Simulation summary

formula	symmetry	case	functional	result	observed
Ca2AuO2Cl	#166	-1% biaxial strain in the (0001) plane	HSE06	cell parameter a 3.726 Å; cell length c 28.14 Å; ρ_calc 5.074 g cm⁻³; mean nearest-neighbour (NN) spacing 2.249 Å; shortest bond length from Ca to its first coordination sphere 2.234 Å; maximum first-shell bond length around calcium 2.234 Å	-
bismuth oxide	#159	-2.4% biaxial strain in the (0001) plane	PBEsol	cell parameter a 7.497 Å; cell length c 6.039 Å; ρ_calc 10.53 g cm⁻³; mean nearest-neighbour (NN) spacing 2.162 Å; shortest bond length from Bi to its first coordination sphere 2.159 Å; maximum first-shell bond length around bismuth 2.493 Å	unstrained Bi2O3 (α (bismite), P21/c): density 9.371 g/cm³ (298 K, X-ray density)
TiSnPtS6 (titanium tin platinum sulfide)	#156	-0.8% biaxial strain in the (0001) plane	r²SCAN+rVV10	cell parameter a 3.518 Å; cell length c 17.09 Å; ρ_calc 5.023 g cm⁻³; mean nearest-neighbour (NN) spacing 2.454 Å; shortest bond length from S to its first coordination sphere 2.383 Å; maximum first-shell bond length around sulfur 2.534 Å	-
C12F8N4S2	#12	at 1.5 GPa	r²SCAN+D3(BJ)	cell parameter a 9.943 Å; lattice parameter b 5.932 Å; cell length c 10.26 Å; ρ_calc 2.285 g cm⁻³; mean nearest-neighbour (NN) spacing 1.357 Å; shortest bond length from F to its first coordination sphere 1.300 Å	-
PuSe2	P4/nmm	-	PBEsol	cell parameter a 4.040 Å; cell length c 8.065 Å; ρ_calc 10.14 g cm⁻³; mean nearest-neighbour (NN) spacing 2.909 Å	-
U-Ti compound U2Ti	#191	-	r2SCAN	cell parameter a 4.750 Å; cell length c 2.784 Å; ρ_calc 16.00 g cm⁻³; mean nearest-neighbour (NN) spacing 2.756 Å	a = 4.828, c = 2.847 Å (298 K), density 15.22 g/cm³
carbon disulfide	#167	at 1 GPa	HSE06+D3	cell parameter a 11.84 Å; cell length c 15.06 Å; ρ_calc 1.660 g cm⁻³; mean nearest-neighbour (NN) spacing 1.540 Å; first-shell ⟨d⟩ at the S site 1.540 Å	CS2 (Cmce) at ambient pressure: density 1.554 g/cm³
MgCuAgI4 (magnesium copper silver iodide)	#5	-	HSE06	cell parameter a 9.098 Å; lattice parameter b 12.34 Å; cell length c 6.432 Å; ρ_calc 4.576 g cm⁻³; mean nearest-neighbour (NN) spacing 2.694 Å	-